Computed values

Calculations on monoclinic K2CuIn3Se6 (C2/c) with LAK yield an a of 11.727 Å, a unit-cell parameter b of 11.741 Å, a c lattice constant of 21.415 Å and a β of 97.98 degrees.
Calculations on titanium aluminum carbide 312 MAX phase with OFR2 yield an a of 3.062 Å and a c lattice constant of 18.557 Å. Measurements on Ti3AlC2 (P63/mmc) find a = 3.07 Å (powder, X-ray diffraction).
With r2SCAN+D4, we obtain for celestine (strontium sulfate) (Pnma) an a of 8.331 Å, a unit-cell parameter b of 5.327 Å and a c lattice constant of 6.858 Å. In the lab, it shows a = 8.354, b = 5.346, c = 6.867 Å (diffraction, on the paper's own axes).
With vdW-DF3-opt2, we obtain for ScMn2 Laves phase an a of 4.840 Å and a c lattice constant of 8.024 Å. In experiments on it, a = 5.03, c = 8.19 Å (MgZn2 type (C14)).
With r2SCAN, we obtain for A15 V3Sn (Pm-3n) an a of 5.035 Å. In the lab, it shows a = 4.94 Å (cubic).
Calculations on monoclinic tantalum pentachloride (TaCl5) (C2/m) with r2SCAN yield an a of 18.896 Å, a unit-cell parameter b of 18.106 Å, a c lattice constant of 6.022 Å and a β of 90.57 degrees.
With AM05, we obtain for rutile chromium dioxide (P4_2/mnm) an a of 4.399 Å and a c lattice constant of 2.882 Å. Experimentally, it has a = 4.41 Å.
Calculations on B1 rubidium fluoride with HSE06 yield an a of 5.692 Å. Experimentally, it has a = 5.64 Å (298 K).
With PBEsol, we obtain for hexagonal CeCo3B2 (P6/mmm) an a of 4.973 Å and a c lattice constant of 2.988 Å. Experimentally, it has a = 5.061 Å (298 K).
With vdW-DF2, we obtain for pyrochlore neodymium zirconate an a of 10.933 Å. In the lab, it shows a = 10.678 Å (pyrochlore).
With revTPSS, we obtain for A15 Mo3Ga an a of 4.921 Å. Measurements on it find a = 4.94 Å (A15).
Calculations on defect chalcopyrite zinc indium telluride with rVV10 yield an a of 6.251 Å and a c lattice constant of 12.534 Å. As measured, it has a = 6.11, c = 12.22 Å.
Calculations on monoclinic Pb3Bi(PO4)3 (Cc) with vdW-DF2 yield an a of 10.696 Å, a unit-cell parameter b of 15.108 Å, a c lattice constant of 9.253 Å and a β of 125.25 degrees.
Calculations on trigonal manganese(II) bromide (MnBr2) (P-3m1) with HSE06 yield an a of 3.888 Å and a c lattice constant of 7.186 Å. In experiments on it, a = 3.869 Å (CdI2 type).
With PBE, we obtain for tolbachite (copper(II) chloride) an a of 7.927 Å, a unit-cell parameter b of 3.301 Å, a c lattice constant of 7.944 Å and a β of 126.24 degrees. When it is measured, a = 6.897, b = 3.296, c = 6.816 Å (monoclinic layered, 293 K, x-ray powder diffraction, on the paper's own axes).
Calculations on rock-salt barium selenide (Fm-3m) with HSEsol yield an a of 6.564 Å. In experiments on it, a = 6.6 Å (cubic, 298 K).
With vdW-DF3-opt2, we obtain for L12 LiAl3 an a of 4.014 Å. As measured, it has a = 4.01 Å (δ' (L1_2), precipitate in Al-Li alloys).
Calculations on cubic gallium nitride with PBE yield an a of 4.548 Å. In experiments on it, a = 4.5 Å (cubic).
Calculations on cadmium chromium sulfide thiospinel with HSEsol yield an a of 10.176 Å. When it is measured, a = 10.247 Å (cubic spinel, 300 K, X-ray diffraction).
Calculations on 1T-chromium ditelluride (P-3m1) with PBE yield an a of 3.830 Å and a c lattice constant of 6.210 Å. When CrTe2 (P-3m1) is measured, a = 3.79, c = 6.1 Å (1T, quoted from earlier experiment).
Calculations on monoclinic Na2In2GeS6 (Cc) with revPBE+D3 yield an a of 12.211 Å, a unit-cell parameter b of 7.602 Å, a c lattice constant of 12.170 Å and a β of 109.57 degrees. Measurements on it find a = 12.165, b = 7.821, c = 12.236 Å (single crystal, 293 K, single-crystal X-ray diffraction, on the paper's own axes).
Calculations on LiYbW2O8 (P2/c) with PBE yield an a of 5.000 Å, a unit-cell parameter b of 6.014 Å, a c lattice constant of 10.968 Å and a β of 114.80 degrees.
With PBE0, we obtain for L21 Co2TiAl an a of 5.876 Å. Experiment gives it a = 5.848 Å (L2_1).
With BLYP, we obtain for perovskite potassium magnesium fluoride an a of 4.075 Å. In experiments on it, a = 3.979 Å (cubic perovskite).